Calculated properties

* AuGeP [R3m]: DFT-r2SCAN volume 22 Å³/atom
* RbCu3OSe [P3m1]: DFT-r2SCAN lowest optical phonon at the zone centre (negative if imaginary) 61.36 cm⁻¹
* Be2Sn2PAs3 [C2], +3% (001) biaxial strain: rMS-RPBEl energy relative to the unstrained cell 15.46 meV/atom, mean in-plane stress, positive in tension 3.688 GPa
* InAl4P2Sb3 [R3m], at 4 GPa: DFT-HSE06 calculated smallest direct gap 1.103 eV
* Ni2InAuSn2 [P-4m2]: r2SCAN+rVV10 density of states within about 0.2 eV of the Fermi level 0.448 states/eV per atom
* Zn2Cd2Se2TeS [P1]: DFT-PBEsol mean electron mass 0.08 m_e
* Al2B3N4P [Imm2]: DFT-HSE06 mean electron mass 0.49 m_e
* CsRbLi2Te2 [P4mm]: DFT-PBEsol (remark: without LO-TO splitting) top optical phonon 315 cm-1
* B2PAs [Pmc21], (001) in-plane biaxial strain of +2.4%, no out-of-plane cell relaxation: PET-OMat-S (machine-learned potential) energy relative to the unstrained cell 17.09 meV/atom, mean in-plane stress, positive in tension 8.439 GPa
* NbZr3C4 [Pmmm]: DFT-PBEsol energy of formation -0.9 eV/atom
* Sr2CaPd3Si6 [C2/m]: DFT-PBEsol lowest optical phonon at the zone centre (negative if imaginary) 69.11 cm⁻¹
* wurtzite beryllium monosulfide: AM05 volume 14 Å³/atom
* LiBeAs [P4/nmm], +1.5% (100) biaxial strain: WC calculated smallest direct gap 1.191 eV
* IrCuAl4 [P4/mcc]: vdW-DF-cx density of states within about 0.4 eV of the Fermi level 0.417 states/eV per atom
* CaPtP [P63/mmc]: DFT-HSE06 volume 20 Å³/atom
* IrAsTe [Pmn21]: SCAN+rVV10 energy of formation -0.5 eV/atom
* cobalt metaborate [C2/c]: DFT-r2SCAN (remark: not the ground state) net moment 0.4 μB/atom
* CrGa2S4 [P-3m1], +0.75% (0001) biaxial strain: r2SCAN+rVV10 lattice constant a 3.694 Å, lattice constant c 12.10 Å, density 3.714 g/cm³, mean distance to the nearest neighbour 2.301 Å, shortest distance from Cr to its first shell of neighbours 2.485 Å, longest distance from Cr to its first shell of neighbours 2.485 Å; vs expt.: unstrained CrGa2S4 (spinel, Fd-3m): density 4.31 g/cm³ (X-ray density)
* NaInS2 [R-3m]: vdW-DF2 energy of formation -1.1 eV/atom
* InTaO4 [Cmmm], +2% uniaxial strain along [100]: DFT-HSE06 calculated band gap 3.9 eV
* CaB2HfO6 [R-3c]: DFT-PBEsol mean electron mass 1.59 m_e
* BaSrGa2Si2 [Pmm2]: DFT (LDA) (remark: doubtful: it includes the strain energy of another functional's geometry) energy of mixing from SrGaSi and BaGaSi in the P-6m2 structure 8.174 meV/atom
* Rb2Zn2OSe2 [C2/m], ε_[100] = -2%, uniaxial: DFT-r2SCAN lowest optical phonon at the zone centre (negative if imaginary) 69.50 cm⁻¹, mean electronic relative permittivity 4.362, long-wavelength refractive index (mean over directions) 2.088
* Ta5Rh [P4/mmm], +1% (001) biaxial strain: DFT-r2SCAN (remark: without LO-TO splitting) top optical phonon 187 cm-1
* ilmenite-type ZnSnO3 [R-3], +1.5% biaxial strain in the (0001) plane: DFT-PBEsol calculated band gap 1.3 eV; vs expt.: unstrained ZnSnO3 (R-3): optical gap 3.7 eV (at an unstated temperature, by optical absorption)
* CdIn2PbO6 [R-3]: DFT-HSE06 mean electron mass 0.19 m_e
* In3GaSe3S [R3m], external pressure of 2 GPa: r2SCAN+D3(BJ) lowest optical phonon at the zone centre (negative if imaginary) 25.10 cm⁻¹
* osmium monoboride [I41md]: DFT-r2SCAN density of states within about 0.2 eV of the Fermi level 0.504 states/eV per atom, mean Fermi velocity 4.120 10⁵ m/s, Drude plasma energy (mean over directions) 5.184 eV, Drude plasma energy (in the basal plane) 5.312 eV, Drude plasma energy (along c) 4.919 eV, resistivity times mean free path, ρλ (mean over directions) 9.213 10⁻¹⁶ Ω m²
* Cd6SeS3Te2 [C2], +3.6% shear strain between [100] and [010]: DFT-HSE06 mean distance to the nearest neighbour 2.616 Å, shortest distance from S to its first shell of neighbours 2.567 Å, longest distance from S to its first shell of neighbours 2.593 Å
* nickel diselenide [P-3m1], (0001) in-plane biaxial strain of +2.4%, no out-of-plane cell relaxation: HISS+SOC density of states within about 0.2 eV of the Fermi level 0.358 states/eV per atom, mean Fermi velocity 4.824 10⁵ m/s
* Al2PSb [R3m], at 2 GPa: SOGGA11-X calculated smallest direct gap 2.815 eV
* TaRhNi2 [I4/mmm]: MACE-MPA-0 (machine-learned potential) lowest optical phonon at the zone centre (negative if imaginary) 111.5 cm⁻¹